DFT results

## monoclinic Cu2ZnSiSe2Te2 (space group #5), In dopant on a Zn site (In(Zn)), 25% In
DFT-PBEsol results
remark: doubtful
total spin moment per cell: 0.287 μB
maximum spin magnetic moment on a single atom: 0.047 μB

## α-uranium disilicide, (100) surface plane, 3.8 Å film
DFT-HSE06 results
density of states within about 0.2 eV of the Fermi energy: 0.728 states/eV per atom

## tetragonal ordered Hf0.8Zr0.2Co (space group #123), (110) surface plane, 4.4 Å film
DFT-PBEsol results
surface energy per unit area: 1.74 J/m2

## tetragonal intermetallic ScPd2Ag (space group #123)
DFT-r2SCAN results
remark: doubtful: the average over energy may be far from the value at the Fermi level itself, and can even change the other way
density of states within about 0.4 eV of the Fermi energy: 0.480 states/eV per atom

## CaNbVO6 (space group Cm)
DFT (LDA) results
remark: doubtful: the cells may differ in a second way, such as a distortion that only some of them made, so their differences needn't come from the stated change
computed bandgap: 2.55 eV

## trigonal Ta2WMoS8 (tantalum tungsten molybdenum sulfide) (space group #156), Sb dopant on a Ta site (Sb(Ta)) (site 1 of 2), 1 in 6
DFT-r2SCAN results
remark: doubtful: it includes the strain energy of another functional's geometry
ΔE_sub: 5.27 eV

## gamma-nickel orthosilicate
vdW-DF2 results
maximum spin magnetic moment on a single atom: 1.581 μB
experiment: Ni2SiO4 (Pnma): ordered moment = 2.08 μB (for Ni, 2 K, neutron powder diffraction)

## VW3N4 (space group Imm2)
DFT-r2SCAN results
density of states within about 0.2 eV of the Fermi energy: 0.501 states/eV per atom

## orthorhombic CaMo2O4 (calcium molybdenum oxide) (space group #74), W dopant on a Mo site (W(Mo)), 1 in 8
r2SCAN+rVV10 results
computed largest spacing between adjacent energy levels near the Fermi level: 0.747 eV
computed HOMO-LUMO gap: 0.747 eV

## tetragonal Ca2Cu3ZnGe4 (calcium copper zinc germanide) (space group #115), neutral Ca self-interstitial (Ca(i)), 30-atom cell, from the pure elements
r2SCAN+SOC results
remark: doubtful: it includes the strain energy of another functional's geometry
energy of formation: 2.82 eV

## orthorhombic Zr3GaO (zirconium gallium oxide) (space group #63)
HSEsol results
density of states within about 0.4 eV of the Fermi energy: 0.412 states/eV per atom

## orthorhombic ordered Al0.5Ga0.5B2 (space group #71)
DFT-r2SCAN results
volume: 8.9 Å^3/atom

## tetragonal intermetallic PdCu3 (space group #139), (100) surface plane, 5.5 Å film
DFT-PBEsol results
density of states within about 0.2 eV of the Fermi energy: 0.294 states/eV per atom

## tetragonal intermetallic Pt3Ni5 (space group #123), (110) surface plane, 3.8 Å film
DFT-r2SCAN results
remark: doubtful
density of states within about 0.2 eV of the Fermi energy: 1.044 states/eV per atom

## 2H-tantalum disulfide, La dopant on a Ta site (La(Ta)), 1 in 8
HSE06+D3(BJ) results
remark: doubtful: the cells may differ in a second way, such as a distortion that only some of them made, so their differences needn't come from the stated change
density of states within about 0.4 eV of the Fermi energy: 0.267 states/eV per atom

## orthorhombic PtGeS (space group #29)
PET-OMat-S+D3(BJ) (machine-learned potential) results
formation energy per atom: -0.69 eV/atom